Simulation summary

With DFT-HSE06, we obtain for rock-salt NaCl [Fm-3m] a calculated VBM–CBM gap of 6.5 eV. Experiment gives it a band gap of 8.5 eV.